First-principles data

Formula  Space group  Method  Remark  Top optical phonon [cm⁻¹]  experiment
zircon-type ZrSiO4  -  r²SCAN  without LO-TO splitting  1012  highest zone-centre phonon 1008 cm⁻¹ (zircon, tetragonal, Raman spectroscopy)
triclinic Ni3As2O8  P-1  GGA-PBEsol  without LO-TO splitting  824  -